Simulation summary

In the lab, CdTi2 (I4/mmm) shows a volume of 18.36 Å³/atom (diffraction). At the HSE03 level, CdTi2 (P63/mmc) shows a volume of 18 Å3/atom.

According to MACE-MPA-0+D3(BJ) (machine-learned potential), rhombohedral InSe has a volume of 30 Å3/atom.